Crystal & Space group & Case & Method & Remark & Result & measured \\
\hline
Pt4GeSi3 & Pm & - & PET-OMat-S (machine-learned potential) & without LO-TO splitting & highest zone-center phonon frequency 392 cm⁻¹ & - \\
ordered Mg₀.₂₅Cd₀.₂₅Zn₀.₅Te & Pm & - & DFT-PBE & - & hole mass (harmonic mean over directions) 0.253 m_e & - \\
BiCoO3 & P4mm & at 5 GPa & DFT-PBEsol & - & calculated band gap 0.00 eV & BiCoO3 (tetragonal perovskite, P4mm) at ambient pressure: band gap = 1.7 eV (powder, soft X-ray emission and absorption) \\
Zr₃Cu & Pm-3m & uniaxially strained by -1.5% along [111], zero transverse strain & revPBE & - & density of states within about 0.2 eV of the Fermi level 1.270 states/eV per atom; mean Fermi velocity 2.800 10⁵ m/s; energy relative to the unstrained cell 1.981 meV/atom; uniaxial stress, positive in tension -2.022 GPa & - \\
Ga₂Se₂Te & R-3m & - & HSEsol & - & calculated band gap 0.00 eV & - \\
Ga₂AlAs₃ & P3m1 & ε_biax = +0.8% in the (0001) plane & GW (G₀W₀@PBE) & - & calculated smallest direct gap 1.035 eV & - \\
LiZnF₃ & Cmcm & P = 4 GPa & PBEsol+D3(BJ) & - & volume 9.5 Å³ per atom & - \\
TiNi₃ & Pm-3m & using the TiPt₃ cell parameters & DFT-PBEsol & - & elastic constant C44 45.73 GPa; largest spin moment on one atom 0.000 μB; Poisson's ratio (Hill average) 0.117; longitudinal speed of sound in a polycrystal 3.969 km/s; transverse speed of sound in a polycrystal 2.614 km/s; elastic Debye temperature 346.9 K & - \\
wurtzite AlAs & P63mc & - & LDA+SOC & doubtful: it includes the strain energy of another functional's geometry & formation energy -0.46 eV per atom & AlAs (F-43m): formation enthalpy = -27.8 kcal/mol (298 K) \\
Na3As-type Li₃P & - & biaxially strained by +3% in the (0001) plane, cell otherwise fixed & HSE03 & - & calculated band gap 1.29 eV & - \\
WMo & Cmmm & -1.5% biaxial strain in the (010) plane & LAK & - & volume 16.1 Å³ per atom & - \\
Y₃Sc₂Al₂N₇ & R3m & ε_biax = -1% in the (0001) plane & DFT-PBE & - & calculated band gap 0.16 eV & - \\
K2InBO4 & F-43m & - & PET-MAD-S 1.6 (machine-learned potential) & - & volume 15.8 Å³ per atom & - \\
TiW₂ & Cmmm & ε_biax = -0.75% in the (001) plane & revPBE & - & density of states within about 0.2 eV of the Fermi level 0.965 states/eV per atom; energy relative to the unstrained cell 1.860 meV/atom; mean in-plane stress, positive in tension -2.520 GPa & - \\
CdSnO3 & C2/m & -2% biaxial strain in the (001) plane & LAK & doubtful & hole mass (harmonic mean over directions) 4.510 m_e & - \\
MnZnTe₂ & R-3m & - & DFT (r2SCAN) & - & net magnetic moment 1.10 μB per atom & - \\
LiCdB₂ & P-6m2 & P = 6 GPa & PET-OMAD-S (machine-learned potential) & - & volume 11.2 Å³ per atom & - \\
CuPt-type In₀.₅Ga₀.₅As & - & biaxially strained by +2.4% in the (0001) plane, cell otherwise fixed & PET-OMat-S (machine-learned potential) & - & energy relative to the unstrained cell 11.66 meV/atom; mean in-plane stress, positive in tension 2.767 GPa & - \\
Ta₂O₅ & Pmmn & ε_biax = +2.25% in the (001) plane & DFT-PBEsol & - & volume 14.3 Å³ per atom & unstrained Ta2O5 (Pmmm): volume = 12.73 Å³/atom (diffraction) \\
TaWAs₂Cl₂ & P-6m2 & - & optB88-vdW & - & volume 19.5 Å³ per atom & - \\
MgZn₅O₆ & P3m1 & - & DFT-PBE & - & calculated smallest direct gap 1.230 eV & - \\
CsCuCl₃ & C222₁ & - & SCAN & - & calculated smallest direct gap 0.486 eV & CsCuCl3 (hexagonal, P6122): optical gap = 2.2 eV (film, 298 K, direct, UV-Vis Tauc plot) \\
Ti₂N₂O & Cmc2₁ & - & DFT-PBEsol & - & lowest optical phonon at the zone centre (negative if imaginary) 106.0 cm⁻¹ & - \\
ordered Ta₀.₅Nb₁.₅AsN & Pmm2 & - & DFT (LDA) & - & density of states within about 0.2 eV of the Fermi level 0.210 states/eV per atom & - \\
ordered Hg₀.₅Mg₀.₅S₀.₇₅Se₀.₂₅ & P3m1 & - & GW (G₀W₀@PBE) & - & calculated band gap 1.06 eV & - \\
CaHfCd₂Sn₄ & P4/mmm & - & rev-vdW-DF2 & - & volume 25.0 Å³ per atom & - \\
BaSrTi2O6 & P4mm & +2.4% uniaxial strain along [100] & DFT-PBE & - & volume 12.9 Å³ per atom & - \\
CePd₂Si₂ & I4/mmm & - & DFT-PBEsol & - & lattice constant a 4.132 Å; lattice constant c 9.990 Å; density 7.965 g/cm³; mean distance to the nearest neighbour 2.547 Å; shortest distance from Si to its first shell of neighbours 2.336 Å; longest distance from Si to its first shell of neighbours 2.457 Å & a = 4.221, c = 9.896 Å (4.2 K, neutron powder diffraction) \\
Fe₆Co₅Pt & Pmmm & - & SevenNet-l3i5 (machine-learned potential) & doubtful: it relaxed to a cell whose proportions differ from the given one's by over 8% & volume 11.5 Å³ per atom & - \\
ordered Sc₀.₂₅In₀.₅Ga₀.₂₅N & Cm & ε_biax = -0.5% in the (001) plane & DFT-PBEsol & - & mean electron effective mass 0.14 electron masses & - \\
ordered Al₀.₂₅Ga₀.₇₅P & P-43m & - & DFT (LDA) & - & mean electron effective mass 0.31 electron masses & - \\
BaFCl & P4/nmm & - & SevenNet-l3i5 (machine-learned potential) & - & shear modulus (Hill average) 15.68 GPa; Young's modulus (Hill average) 41.31 GPa; elastic constant C11 64.39 GPa; elastic constant C12 19.55 GPa; elastic constant C13 30.05 GPa; elastic constant C33 51.71 GPa & C11 = 71.9 GPa (sound velocities), C12 = 28.2 GPa (sound velocities), C13 = 31.9 GPa (sound velocities), C33 = 65.6 GPa (sound velocities) \\